Calculations on monoclinic GaTe (C2/m) with r2SCAN+D3(BJ) yield a lattice constant a of 17.57 Å, a lattice constant b of 4.087 Å, a lattice constant c of 10.53 Å, a density of 5.391 g/cm³, a mean distance to the nearest neighbour of 2.540 Å and a β of the conventional cell of 105.2 °. In the lab, GaTe (C2/m) shows a = 17.404, b = 4.077, c = 10.456 Å (on the paper's own axes) and a density of 5.44 g/cm³ (monoclinic).
With optB86b-vdW, we obtain for Ba2SnTe3 (C2/c, no. 15) (remark: doubtful) a mean electron effective mass of 0.29 electron masses.
Calculations on Ir3Pd5 (P4/mmm, no. 123) with r²SCAN yield a density of states within about 0.2 eV of the Fermi level of 1.524 states/eV per atom.
Calculations on Zr2Nb2FeCo (P4212, no. 90) with r²SCAN yield a formation energy of 0.01 eV per atom.